Ba2GaNbO6 (Fm-3m) by HSE06 hybrid DFT → calculated bandgap energy 4.91 eV
KCaI2Br (P1) by GW (G0W0 from r2SCAN) → calculated bandgap energy 6.49 eV
GaOF (R3m), at a pressure of 6 GPa by HSE12+SOC → calculated bandgap energy 6.15 eV
Al5C3N (P63mc) by HSE06 hybrid DFT → calculated bandgap energy 1.62 eV; vs expt.: Al5C3N (alloy, P63/mmc): band gap = 2.2 eV
ordered Hg0.5Zn0.5Te (I-42d) by HSE06 hybrid DFT → calculated bandgap energy 0.95 eV
Ru-Co compound Ru2Co (P-62m) by HISS → calculated bandgap energy 0.00 eV
ordered Mg0.25Zn0.75O (Cmmm), -2.4% [100] uniaxial strain, lateral dimensions fixed by HSE06 hybrid DFT → calculated bandgap energy 3.29 eV; vs expt.: Mg0.25Zn0.75O (alloy, wurtzite, P63mc): band gap = 3.8 eV (film, 300 K, optical absorption)
chalcopyrite CuGaS2 (I-42d), (001) in-plane biaxial strain of +0.75% by r2SCAN meta-GGA → calculated bandgap energy 1.22 eV; vs expt.: unstrained CuGaS2 (chalcopyrite, I-42d): band gap = 2.38 eV (298 K)